At the DFT (r2SCAN) level, a neutral missing silicon atom in tetragonal YRuSi (P4/nmm, no. 129) (24-atom supercell, referenced to the pure elements) shows an energy of formation of 4.4 eV.
According to PET-OMAD-S (machine-learned potential), rhombohedral ScHf2Zr4 (R-3m, no. 166) has a G_H of 30.78 GPa, a Young's modulus E in the Hill approximation of 82.17 GPa, a C11 of 123.2 GPa, a C12 of 63.53 GPa, a C13 of 56.17 GPa and a C33 of 148.3 GPa.
At the DFT (r2SCAN) level, Ag9PdCu6 (R3m) (middle pair) (remark: doubtful) shows an average DOS within approximately ±0.4 eV of the Fermi level of 0.249 states/eV per atom.
According to DFT-PBEsol, a (100) slab of tetragonal BaMgBiF (P4/nmm, no. 129) (13.9 Å thick) has a valence band maximum below the vacuum level of 3.3 eV.
At the AM05 level, a neutral missing nitrogen atom (next to 4 Hf and 2 Ti) in tetragonal Hf2Ti2CN3 (P4/mmm, no. 123) (calculated in a cell of 32 atoms) shows an average DOS within approximately ±0.4 eV of the Fermi level of 0.366 states/eV per atom.
At the hybrid DFT (HSE06) level, Cd substituting for Ge in alpha-quartz GeO2 (P3121) (16.7% Cd) shows a calculated width of the largest electronic gap close to E_F of 2.198 eV, a calculated gap between the highest occupied and lowest unoccupied levels of 1.863 eV, a total spin moment per cell of 2 μ_B and a maximum local spin moment of 0.504 μ_B. Experiment gives undoped GeO2 (hexagonal, quartz type, P3121) a band gap of 6.6 eV.
At the HSE06+D3 level, Zr substituting for Sn (6-fold site) in Sn3O4 (P21/c) (16.7% Zr) shows a calculated width of the largest electronic gap close to E_F of 2.581 eV and a calculated gap between the highest occupied and lowest unoccupied levels of 2.581 eV. Measurements on Sn3O4 (P21/c) find a band gap of 2.61 eV (nanostructure, diffuse reflectance).
According to DFT-PBEsol, a (101) slab of tetragonal Co3PdNi2 (P4/mmm, no. 123) (7.3 Å thick) has a calculated bandgap of 0.0 eV.
At the PET-OMat-S (machine-learned potential) level, tetragonal La2YNi (P4mm, no. 99) shows a volume per atom of 28 Å3/atom.
At the PET-OMat-S (machine-learned potential) level, tetragonal HfCu2 (I4/mmm, no. 139) shows a volume per atom of 15 Å3/atom.
At the hybrid DFT (HSE06) level, a bismuth dopant on a silicon site in tetragonal YSi2 (substitution level 1/20) shows an average DOS within approximately ±0.4 eV of the Fermi level of 0.323 states/eV per atom.
At the AM05 level, the (11-20) surface of FeCoPt (P-6m2) (10.2 Å film) (remark: doubtful: it includes the strain energy of another functional's geometry) shows a γ_surf of 2.4 J m-2.
According to vdW-DF3-opt2, Cd substituting for Ni in Cu2NiAsS4 (I-42m) (1 in 4) has an average DOS within approximately ±0.4 eV of the Fermi level of 0.459 states/eV per atom.
According to DFT (r2SCAN), a neutral missing tungsten atom (site 2 of 2) in orthorhombic TiNbW2N4 (Amm2, no. 38) (calculated in a cell of 24 atoms) has an average DOS within approximately ±0.4 eV of the Fermi level of 0.214 states/eV per atom.
According to DFT (LDA), orthorhombic MgTa2Se2S2 (Pnnm, no. 58) (remark: doubtful: the gap is so narrow that the bands may be inverted) has an electron effective mass m* of 0.66 mₑ.
According to DFT (LDA), a (100) slab of tetragonal ZrTaRu (I4mm, no. 107) (11.1 Å thick) has an average DOS within approximately ±0.2 eV of the Fermi level of 0.803 states/eV per atom.
According to DFT (r2SCAN), a (010) slab of orthorhombic WMo2Ge6 (Immm, no. 71) (12.3 Å thick) has an average nearest-neighbor distance of 2.655 angstrom, a slab thickness between the outermost nuclei of 10.83 angstrom and a shortest nearest-neighbor distance of 2.621 angstrom.
According to DFT-PBEsol, an yttrium dopant on a barium site in tetragonal Ba4Ca5 (I4/mmm, no. 139) (substitution level 1/12) has a substitution energy E_sub of 0.7 eV.
At the DFT (r2SCAN) level, a (11-20) slab of trigonal SrMg2F6 (P-31m, no. 162) (7.9 Å thick) (remark: doubtful: it includes the strain energy of another functional's geometry) shows a γ_surf of 0.8 J m-2.
According to DFT-PBEsol, a (10-10) slab of trigonal CsKNa2Te2 (P-3m1, no. 164) (13.9 Å thick) has a γ_surf of 0.5 J m-2.
At the MACE-MPA-0 (machine-learned potential) level, BaSn2Ge (I-42m) shows a volume per atom of 30 Å3/atom.
At the hybrid DFT (HSE06) level, a (010) surface slab of Hf2ZrIn3 (film thickness ca. 13 Å, Miller indices {110} referred to the underlying tetragonal lattice) shows an average DOS within approximately ±0.2 eV of the Fermi level of 0.512 states/eV per atom.
At the DFT (LDA) level, a (110) slab of tetragonal ordered Hg0.5Zn0.5Te (I-42d, no. 122) (13.4 Å thick) (remark: doubtful: it includes the strain energy of another functional's geometry) shows a γ_surf of 0.3 J m-2.
According to PBEsol+DMFT, orthorhombic CrRh2 (Cmcm, no. 63) has a long-time d-shell moment in the paramagnet (maximum over sites) of 0.501 μ_B, a largest equal-time local magnetic moment of any d shell of 2.227 μ_B and a mass enhancement m*/m of 1.345.